YbZn2Sb2 (P-3m1): theory against experiment

Debye temperature: lab: 204 K (trigonal CaAl2Si2 type, calorimetric, specific heat) | calculated: r²SCAN+rVV10 189 K
Lattice constant a: lab: 4.445 Å (X-ray diffraction); 4.444 Å (powder, Guinier X-ray diffraction); 4.437 Å (trigonal CaAl2Si2 type, 173 K, single crystal x-ray diffraction) | calculated: PBEsol 4.405 Å
Lattice constant c: lab: 7.401 Å (trigonal CaAl2Si2 type, 173 K, single crystal x-ray diffraction); 7.427 Å (X-ray diffraction) | calculated: PBEsol 7.23 Å